DFT results

## FeTiI4 (P-3m1)
r2SCAN+U+rVV10 results
volume: 33.3 Å³ per atom

## Co3H (P6322)
r²SCAN results
volume: 8.4 Å³ per atom

## SrSeO$_3$ (strontium selenite) (#11)
r²SCAN results
volume: 15.3 Å³ per atom
measured: volume = 15.29 Å³/atom (295 K, diffraction)

## RbPt$_2$Te$_3$ (#166)
r2SCAN+rVV10 results
volume: 30.6 Å³ per atom